First-principles data

HISS gives tetragonal Ti-Ru-Al compound Ti$_{2}$Ru$_{3}$Al (P4/mmm, tetragonal) a calculated E$_{g}$ of 0.00 eV.

LDA gives TlLiZn3O4 (Cm) a conduction-band effective mass of 0.59 m_0.

r2SCAN+rVV10 gives rhombohedral Ca-Ru-Cu compound CaRuCu$_{2}$ (R3m, rhombohedral) a N(E) within ~0.2 eV of E$_{F}$ of 0.653 states/eV per atom and an average Fermi velocity of 2.636 10⁵ m/s.

rVV10 predicts that orthorhombic Pb$_{3}$CdSSe$_{3}$ (Imm2, orthorhombic) has a hole eff. mass (directional harmonic avg.) of 0.235 m_0.

r2SCAN+rVV10 gives tetragonal Hf$_{3}$Pt$_{3}$Ge$_{2}$C (I$\bar{4}$m2, tetragonal) a V/N of 18.1 A^3/atom.

PBEsol+D3 gives RbMgCl3 (Pm-3m) (+1% biaxial strain in the (110) plane) a strain energy of 0.792 meV atom⁻¹ and an average of the two in-plane principal stresses (tension taken as positive) of 0.758 GPa.

HSE06 predicts that tetragonal Ni-Rh-Zr compound Ni$_{3}$RhZr$_{8}$ (P422, tetragonal) has a calculated E$_{g}$ of 0.00 eV.

r2SCAN predicts that tetragonal Ge$_{4}$Si (I4/mmm, tetragonal) has a N(E) within ~0.2 eV of E$_{F}$ of 0.358 states/eV per atom, a ħω_p (directional average) of 8.284 eV, a bare in-plane plasma frequency ω$_{p}$,ab of 7.606 eV, a c-axis Drude plasma frequency of 9.497 eV, a ⟨ρλ⟩ (orientational average) of 8.904 10⁻¹⁶ Ω m² and a resistivity–mean free path product in the basal plane of 10.17 10⁻¹⁶ Ω m².

Experiment gives ScCuO2 (3-layer polytype, R-3m) an optical gap of 3.88 eV (powder, UV-vis absorption spectra). r2SCAN predicts that 2H-ScCuO$_{2}$ (P6$_{3}$/mmc, hexagonal) has a calculated direct band gap of 2.578 eV.

HSE06 predicts that tetragonal Ru-Pt-Ga compound Ru$_{2}$PtGa$_{4}$ (I4/mmm, tetragonal) has a ΔH$_{f}$ of -0.54 eV per atom.

r2SCAN gives tetragonal europium copper germanide EuCuGe$_{3}$ (I4mm, tetragonal) a V/N of 19.3 A^3/atom.

As measured, CeHg (Pm-3m) has a = 3.815 Å (CsCl type, 298 K). PBEsol predicts that cubic Ce-Hg compound CeHg (Pm$\bar{3}$m, cubic) has a unit cell dimension a of 3.746 Å, a calculated density of 10.77 g/cc, an average distance from each atom to its closest neighbor of 3.244 Å and a Ce–neighbour distance averaged over the 8 closest atoms of 3.244 Å.

rVV10 gives monoclinic calcium tin bromide CaSnBr$_{4}$ (C2/m, monoclinic) an incompressibility of 18 GPa.

LDA gives orthorhombic Ge$_{3}$SnO$_{8}$ (Pmmm, orthorhombic) a calculated direct band gap of 1.126 eV.

PBEsol predicts that Ba2AgAs (Fm-3m) (remark: doubtful) has a direction-averaged optical dielectric constant of 29.36, a Tr(κ$_{L}$)/3 at 300 K of 1.000 W/(m K), an orientation-averaged phonon thermal conductivity at 300 K for isotopically pure material of 1.001 W/(m K) and a static refractive index n(0) averaged over directions of 5.419.

MACE-MPA-0 (machine-learned potential) predicts that monoclinic AuBO$_{2}$ (Cc, monoclinic) has a min. optical phonon freq. at Γ (imag. as negative) of 55.08 cm^-1.